First-principles data

1. LaY₃Zn₃Ga (R3m), R3m ordering, 25% unlike pairs: SevenNet-0 (machine-learned potential) E_rel (reference: R3m ordering, 50% unlike pairs) -0.490 meV/atom
2. Sr3Mg4Y (P4/mmm): PBEsol ΔE_f -0.06 eV/atom
3. MnCo₂Ni (I4̄m2), in the WCo₂Ni lattice: PBEsol D(E) averaged from about 0.2 eV below to about 0.2 eV above E_F 1.716 states/eV per atom, mean carrier speed at the Fermi energy 1.812 10⁵ m/s, spin polarisation near the Fermi level 1.34 %, maximum site-projected spin moment 2.691 Bohr magnetons
4. AlB₄NP₄ (R3m), at 10 GPa: HISS volume 11.1 Å³ per atom
5. low cristobalite (silica): WC hole eff. mass (directional harmonic avg.) 1.853 m₀
6. strontium zinc oxide (R3̄m), +2% (101̄0) biaxial strain: r²SCAN+D3(BJ) theoretical lowest direct bandgap 3.238 eV; vs experiment: SrZnO2 (Pnma): band gap = 3.95 eV (nanostructure, optical absorption edge)
7. PbSrBiSbO₆ (F4̄3m): MS-PBEl volume 15.6 Å³ per atom
8. Rh₄CoSi₂ (R3̄m): MACE-MPA-0 (machine-learned potential) arithmetic mean of the Voigt and Reuss shear moduli 79.14 GPa, VRH Young's modulus 212.3 GPa, C11 332.4 GPa, C12 200.0 GPa, C13 164.1 GPa, C33 300.7 GPa
9. indium bismuthide (P4/nmm): MS0 (remark: doubtful) D(E) averaged from about 0.2 eV below to about 0.2 eV above E_F 0.235 states/eV per atom, mean carrier speed at the Fermi energy 6.830 10⁵ m/s
10. antiperovskite Co₃CuN: r2SCAN C44 75.91 GPa, maximum site-projected spin moment 1.644 Bohr magnetons, Poisson's ratio (Hill) 0.297, longitudinal wave velocity of the polycrystalline aggregate 6.497 km/s, transverse acoustic velocity v_T in polycrystalline form 3.488 km/s, θ_D from elastic constants 532.5 K
11. Pb2Zn2SSe3 (P3m1): mTASK theoretical lowest direct bandgap 2.887 eV
12. C₆H₁₀N₂O₄ (Ibam), at 3 GPa: HSE06+D3(BJ) theoretical energy gap 2.30 eV